Computed values

Q: What does PET-OMAD-S (machine-learned potential) give for hexagonal ZnSiN2 (zinc silicon nitride) (P-6m2)?
A: The bulk modulus B_0 is 211 GPa.

Q: What does rev-vdW-DF2 give for monoclinic MnPS3 (manganese phosphorus trisulfide) (C2/m) (-0.8% biaxial strain in the (001) plane)?
A: The maximum atom-resolved spin moment is 4.141 Bohr magnetons, the energy relative to the unstrained structure is 1.201 meV per atom and the mean in-plane stress σ_∥ (positive = tensile) is -1.086 GPa.
In the lab, unstrained MnPS3 (monoclinic layered, antiferromagnetic, C2/m) shows an ordered moment of 4.43 μB (for Mn, neutron powder diffraction).

Q: What does HSE06@PBE give for orthorhombic Ta2NbAsO10 (Amm2)?
A: The calculated E_gap is 4.90 eV.

Task: estimate the PBE result for monoclinic ZrHfCN (Cm).
Answer: density of states N(E) averaged over approximately E_F ± 0.2 eV 0.241 states/eV per atom